monoclinic Fe2ZrF8 (C2/m) | HSE06 | calculated band gap: 3.8 eV
rhombohedral CaYTeSe (R3m) | r²SCAN+rVV10 | calculated band gap: 0.0 eV
Ca2CrNb2O8 (P-1) | r²SCAN+U | calculated band gap: 1.7 eV
Ba2AlS4 (P-1) | HSE06 | calculated band gap: 2.9 eV
AgSnP2Se6 (C2) | r²SCAN+rVV10 | calculated band gap: 0.0 eV
triclinic NaVI4 (P-1) | HSE06 | calculated band gap: 1.4 eV
Ca3AlN3 (Cmcm) | HSE06 | calculated band gap: 1.1 eV
monoclinic Co2RhBr8 (C2/m) | HSE06 | calculated band gap: 0.1 eV
cubic Li4Al3Ge3O12Br (P-43n) | HSE06 | calculated band gap: 5.3 eV
C24H22N4O6 (P-1) | HSE06 | calculated band gap: 2.7 eV
triclinic C8HCsN4O2 (P-1) | HSE06 | calculated band gap: 2.4 eV
trigonal Sr3GaTi2O9 (P-3m1) | HSE06 | calculated band gap: 0.0 eV
monoclinic C3H8ClNO4 (P21/c) | r²SCAN+rVV10 | calculated band gap: 6.9 eV
monoclinic Sc2W4Ga3C3 (C2/c) | r2SCAN | calculated band gap: 0.0 eV
Cs6Mn3Cl14 (P3) | HSE06 | calculated band gap: 1.2 eV
rhombohedral AcWN3 (R3c) | HSE06 | calculated band gap: 1.8 eV
orthorhombic Cu2InF6 (Pnnm) | r²SCAN+U | calculated band gap: 0.1 eV
tetragonal Ti3Ru4Zn (P4/mmm) | r2SCAN | calculated band gap: 0.0 eV
Am2O3 (P-3m1) | HSE06 | calculated band gap: 2.4 eV
tetragonal ordered BeTe0.75Se0.25 (P-4m2) | GW (G₀W₀@r²SCAN) | calculated band gap: 3.2 eV
monoclinic Ca2MgCl6 (C2/m) | HSE06 | calculated band gap: 6.5 eV
monoclinic Ti3O5 (C2/m) | HSE06 | calculated band gap: 1.3 eV [lab value: band gap 0.3 eV (single crystal, 295 K, onset of optical conductivity from polarized reflectivity)]
monoclinic Tl3La2USe6 (C2/m) | HSE06 | calculated band gap: 1.6 eV
ThCr2Si2-type BaNi2As2 | HSE06 | calculated band gap: 0.0 eV [lab value: band gap 0 eV (metallic, no gap)]
tetragonal Ce4PuN5 (I4/mmm) | HSE06 | calculated band gap: 0.0 eV
MgMn6Ge6 (Immm) | r2SCAN | calculated band gap: 0.0 eV
C7H5N3O2 (P-1) | HSE06 | calculated band gap: 3.5 eV
MnO2 (R-3m) | HSE06 | calculated band gap: 3.3 eV [lab value: MnO2 (P42/mnm): band gap 0.26 eV (powder)]
tetragonal Nb2NiOsSn2 (I-42d) | HSE06 | calculated band gap: 0.6 eV
Cs2EuV4O12 (P4/mmm) | HSE06 | calculated band gap: 0.5 eV
monoclinic TaPd2Au2 (C2/m) | r2SCAN | calculated band gap: 0.0 eV
hexagonal Pd6Ga2Sb (P-62m) | r2SCAN | calculated band gap: 0.0 eV